Calculated properties

| Crystal | Space group | Case | lab value | Method | Theoretical band gap [eV] |
|---|---|---|---|---|---|
| CSi2O6 | C222 | - | - | HSE06@PBE | 7.82 |
| HgSeWO₆ | P4̄2₁m | - | - | PBE0@PBE | 4.50 |
| Cs₂NaScI₆ | Fm3̄m | - | optical gap 3.1 eV (powder, diffuse reflectance) | hybrid DFT (HSE06) | 3.44 |
| ScTlS2 | P63/mmc | - | band gap 1.51 eV (optical) | hybrid DFT (HSE06) | 1.47 |
| NiCuAl₂ | P4/mmm | -1.5% biaxial strain parallel to (110) | - | DFT (r2SCAN) | 0.00 |
| PbSi₂C₃ | P6₃mc | +3% biaxial strain parallel to (112̄0) | - | HSE06@PBE | 0.94 |
| PbSnS2 | P4mm | - | PbSnS2 (Pnma): optical gap 1.05 eV | rev-vdW-DF2 | 0.43 |
| rock-salt LiCl | Fm-3m | +1% uniaxial strain along [111] | unstrained LiCl (Fm-3m): band gap 9.4 eV | DFT (r2SCAN) | 7.21 |
| spinel CuV₂S₄ | - | P = 3 GPa | CuV2S4 (spinel, Fd-3m) at ambient pressure: band gap 0 eV (a metal, no gap) | HSEsol | 0.00 |
| ordered Sn₀.₅Ge₀.₅O₂ | Cmmm | +3% [001] uniaxial strain | - | DFT (PBEsol) | 0.76 |
| Sc₂InN₃ | P3̄m1 | - | - | r2SCAN+D3(BJ) | 1.41 |
| In₂AlSb₃ | Imm2 | - | - | HSE06+D3(BJ)-ATM | 0.97 |
| Li₃V₃S₅Se | Cm | -0.75% biaxial strain parallel to (001) | - | DFT (PBE) | 0.00 |
| NaMgHBr₂ | Pmmm | P = 2 GPa | - | GW (G0W0@PBE) | 5.83 |
| AgAuS | Cmcm | - | - | hybrid DFT (HSE06) | 0.85 |
| Cd3S2Se | R3 | - | - | HSE06@PBE | 1.73 |
| SrZrZn₄Si₄ | P4mm | - | - | DFT (r2SCAN) | 0.00 |
| AuCuSn₂ | Pnnm | - | - | DFT (PBEsol) | 0.00 |
| GaSb | R3̄m | P = 2 GPa | GaSb (F-43m) at ambient pressure: band gap 0.67 eV (298 K) | DFT (r2SCAN) | 0.00 |
| InBCO | - | sheet | - | HSE03 | 1.78 |
| Fe₃Co | R3̄m | - | - | DFT (PBE) | 0.00 |
| Ga₂NP | R3m | - | - | PBEsol+D3(BJ) | 0.00 |
| PdPtTe₂ | R3m | - | - | rev-vdW-DF2 | 0.00 |
| orthorhombic CaBr₂ | - | - | - | PBE0 | 6.74 |
| Al3NPAs | P3m1 | -1.5% uniaxial strain along [0001] | - | PBE+D3 | 0.00 |
| Ge5S3Se7 | P3m1 | on the lattice of Sn5S3Se7 | - | hybrid DFT (HSE06) | 0.00 |
| SnGeO2 | P4/nmm | +2% uniaxial strain along [110] | - | PBE0@PBE | 2.29 |
| cubic BaSnO₃ | - | - | band gap 3.17 eV (cubic perovskite, single crystal, 5 K, optical absorption) | DFT (LDA) | 1.04 |
| Y₄P₂Se₃ | P6̄m2 | constrained to the Y₄P₂S₃ lattice | - | DFT (r2SCAN) | 0.00 |
| ordered Rb₀.₅Li₀.₅TaO₃ | R32 | - | - | HSE06@PBE | 4.16 |
| Ta₃Co₃Ge₂Si | P6̄ | - | - | RPBE | 0.00 |
| cubic Ag₂O | Pn3̄m | -2.4% biaxial strain parallel to (001) | unstrained Ag2O (Pn-3m): band gap 1.4 eV (direct, approximate) | DFT (LDA) | 0.00 |